When HfWO4 (space group P21) is calculated with SevenNet-0 (machine-learned potential) (remark: without LO-TO splitting), the highest zone-center phonon is 600 cm-1.
We ran r2SCAN on Ta₂Se (100) (space group P4/nmm) (8.4 Å film) and found that its density of states within about 0.2 eV of the Fermi level is 0.920 states/eV per atom.
We ran revPBE on MgCd₂Se₃ (101̄0) (space group P6₃mc) (3.8 Å film) (remark: doubtful: it includes the strain energy of another functional's geometry) and found that its surface energy is 0.2 J/m2.
When WZ InP is calculated with r2SCAN, the volume is 26 Å³/atom. Measurements on InP (F-43m) find a volume of 25.41 Å³/atom (diffraction).